## trigonal AlSiP [P3m1], temperature: 600, bands: hse06, carriers: electrons, doping: 19
strained cells' levels (r²SCAN, without spin-orbit coupling) results
electrons' deformation potential: 3.5 eV

## LaVO4 [P21/c]
DFT-HSE06 results
calculated band gap: 5.15 eV
experimental value: band gap = 3.5 eV (monoclinic monazite, powder)

## monoclinic NaTlS3 [Cm]
BSE on r²SCAN results
linear dichroism of the S K edge: 0.61 Mb
depth of the S K edge's first peak under the conduction band by the Bethe-Salpeter equation: 1.4 eV

## orthorhombic Sc4TaN5 [Immm]
DFT-PBEsol results
phonon-limited resistivity at 300 K: 30.5 μΩ cm

## stannite CuZn2InSe4
DFT-HSE06 results
calculated band gap: 1.48 eV

## orthorhombic La3InTe6 [P21212]
DFT-HSE06 results
calculated least direct gap: 0.79 eV
calculated band gap with spin-orbit coupling: 0.52 eV

## tetragonal Mg6HgMnO8 [P4/mmm]
r²SCAN+U results
free path beyond which half of the heat is carried at 300 K by the Boltzmann equation in r2SCAN+U: 4.3 nm
share of the heat-carrying phonons' scattering that is by four-phonon collisions at 300 K by the Boltzmann equation in r2SCAN+U: 12.4 %

## orthorhombic TiSn2 [Fddd]
DFT-r2SCAN results
phonon-limited resistivity at 300 K: 70.3 μΩ cm

## monoclinic Ti5NbC3 [C2/m]
r²SCAN+rVV10 results
volume: 13.3 Å³ per atom

## tetragonal ordered Al2CSe0.5S0.5 [I-4]
PBEsol, with HSE06's band energies results
weighted electron mobility, the mobility times the density-of-states mass to the power 3/2: 93 cm²/(V s)
weighted hole mobility, the mobility times the density-of-states mass to the power 3/2: 85 cm²/(V s)
hole mobility in the basal plane, where the crystal is tetragonal, trigonal or hexagonal: 73 cm²/(V s)
electron mobility along c, where the crystal is tetragonal, trigonal or hexagonal: 360 cm²/(V s)
ambipolar mobility: 120 cm²/(V s)

## monoclinic BiInS3 [P21/m]
DFT-HSE06 results
calculated band gap: 1.97 eV
experimental value: BiInS3 (Pnma): band gap = 1.3 eV (film, 500 nm, optical absorption)

## HgO [Pm-3m]
r²SCAN, from the Fermi surface results
mean plasma frequency: 2.14 eV

## orthorhombic Sr2MnAs2 [Ibam]
r²SCAN+rVV10 results
shear modulus: 27 GPa
Young's modulus: 69 GPa

## orthorhombic CdBeSe2 [Pna21]
DFT-HSE06 results
calculated least direct gap: 2.82 eV

## rhombohedral VMnCo4Si2 [R-3m]
r²SCAN, with a core hole results
mean Co 2p3/2 binding energy with a core hole: 778.77 eV
range of the Co 2p3/2 binding energies over the sites: 0.15 eV

## rhombohedral ordered Hg0.5Zn0.5O [R-3m]
Boltzmann equation in the hybrid HSE06 results
share of the lattice thermal conductivity that is tunnelling between modes at 300 K by the Boltzmann equation in HSE06: 3.15 %
ratio of the best direction's lattice thermal conductivity to the worst's at 300 K by the Boltzmann equation in HSE06: 2.11
lattice thermal conductivity in its worst direction at 300 K by the Boltzmann equation in HSE06: 5.08 W/(m K)
mean width of the phonons, as a share of their frequency, at 300 K by the Boltzmann equation in HSE06: 4.70 %
mean lattice thermal conductivity at 300 K by the Boltzmann equation in HSE06: 6.96 W/(m K)
mean lattice thermal conductivity in HSE06 at 300 K in grains of 20 nm: 3.44 W/(m K)

## rhombohedral CdGa4Sb4Se [R3m]
r²SCAN with independent particles and HSE06's gap, where absorption reaches 1 per μm results
photon energy at which absorption reaches 1 per μm: 1.18 eV

## PbSnO3 [R-3], (0001) surface
r²SCAN+rVV10 results
ionization energy: 5.32 eV

## tetragonal Lu2CoGa8 (101) surface [P4/mmm], without spin polarization
DFT-r2SCAN results
work function: 3.83 eV

## NdBiO2Cl2 [P4mm]
r²SCANh results
formation energy: -2.42 eV per atom

## tetragonal Nd2Pd2O5 [P42/m]
DFT-HSE06 results
remark: 4f levels left out
calculated band gap: 2.94 eV

## hexagonal YPdIn [P-62m]
DFT-r2SCAN results
bulk modulus: 95 GPa

## hexagonal Sc2BiSe [P63/mmc]
DFT-r2SCAN results
formation energy: -1.31 eV per atom

## orthorhombic Rb2PbO3 [Cmc21]
DFT-r2SCAN results
volume: 20.4 Å³ per atom
experimental value: volume = 20.34 Å³/atom (diffraction)

## Gd2Ti2O5Te2 [I4/mmm]
DFT-HSE06 results
magnetic moment: 0.00 μB per atom

## Heusler GdAg2In, U: 5, valence: 3
r²SCAN+U, with Gd³⁺ and U = 5 eV results
position of the highest filled 4f level by r2SCAN+U: -8.3 eV
position of the lowest empty 4f level by r2SCAN+U: 3.6 eV

## BaLa4Ti4O15 [P3c1]
DFT-HSE06 results
calculated least direct gap: 4.66 eV
calculated band gap with spin-orbit coupling: 4.60 eV
density: 6.18 g/cm³
energy above competing phases: 29 meV/atom
experimental value: BaLa4Ti4O15 (P-3c1): band gap = 3.85 eV (powder, diffuse reflectance onset)

## monoclinic Sm2NiPtO6 [P21/c]
r²SCAN+U results
remark: 4f moments left out; the magnetic order is undecided
largest atomic moment: 1.66 μB
magnetisation: 0.00 T
lead of parallel spins over the best other order: 0.0 meV per magnetic atom

## rhombohedral As2TeSe2 [R-3m]
r²SCAN+rVV10 results
calculated band gap: 0.33 eV
experimental value: As2TeSe2 (amorphous): optical gap = 1.0 eV (298 K, photon energy where absorption coefficient is about 8 cm-1, optical transmission)

## Ni6SiP [P21/m], no spin
DFT-r2SCAN results
formation energy: -0.36 eV per atom

## Sn2Sb2Se5 [P-3m1]
r²SCAN+rVV10 results
magnetic moment: 0.00 μB per atom

## rock-salt protactinium nitride
r²SCAN, harmonic results
lowest optical phonon at Γ (negative if imaginary) by r2SCAN: 396 cm⁻¹
highest phonon at Γ without the LO shift by r2SCAN: 396 cm⁻¹
lowest phonon among the waves that double the cell (negative if imaginary) by r2SCAN: 114 cm⁻¹
most imaginary phonon (negative, or 0 if there is none) by r2SCAN: 0 cm⁻¹
top of the phonon spectrum by r2SCAN: 449 cm⁻¹
mean phonon frequency by r2SCAN: 261 cm⁻¹